At the DFT (r2SCAN) level, ordered In0.25Al0.75P (I-42m) shows an average volume per atom of 21.6 A^3/atom. According to r2SCAN+rVV10+SOC, AlGeTe3 (P-31m) has an average volume per atom of 29.9 A^3/atom. According to r2SCAN+SOC, AgCu (R-3m) has an average volume per atom of 14.5 A^3/atom. At the DFT (PBEsol) level, ordered K1.5Na0.5MoO4 (P-3m1) shows an average volume per atom of 17.0 A^3/atom. In the lab, K1.5Na0.5MoO4 (C2/c) shows a volume of 17.14 Å³/atom (290 K, diffraction). At the rMS-RPBEl level, NbAuAl2 (P4/mmm) (+2% biaxial strain in the (100) plane) shows an average volume per atom of 16.5 A^3/atom. At the DFT (PBEsol) level, NaCdBi (F-43m) shows an average volume per atom of 29.3 A^3/atom. According to DFT (r2SCAN), FeNiP (P4/nmm) has an average volume per atom of 11.4 A^3/atom. According to PET-MAD-S 1.6 (machine-learned potential), AgCuTl2S4 (I-42m) (+2.4% biaxial strain in the (001) plane) has an average volume per atom of 24.0 A^3/atom. At the DFT (LDA) level, NbRu2Al (Fm-3m) shows an average volume per atom of 14.1 A^3/atom. In the lab, it shows a volume of 14.43 Å³/atom (diffraction). According to DFT (r2SCAN), ordered Sn0.25Ge0.75O2 (Immm) has an average volume per atom of 10.0 A^3/atom. According to DFT (LDA), Pb2CdSe2Te (Cm) has an average volume per atom of 26.9 A^3/atom. At the SevenNet-0 (machine-learned potential) level, ZnMn3Te4 (R3m) (remark: not the ground state) shows an average volume per atom of 31.6 A^3/atom. At the r2SCAN+rVV10 level, Ag5Pd (P-62m) shows an average volume per atom of 16.5 A^3/atom. At the PET-OMat-S (machine-learned potential) level, SrMn2As2 (P-3m1) (remark: not the ground state) shows an average volume per atom of 21.2 A^3/atom. At the r2SCAN+D3(BJ)-ATM level, CaCuF6 (R-3) (+0.8% biaxial strain in the (0001) plane) shows an average volume per atom of 12.8 A^3/atom. At the PET-OMAD-S (machine-learned potential) level, InAlP2 (P-4m2) shows an average volume per atom of 22.8 A^3/atom.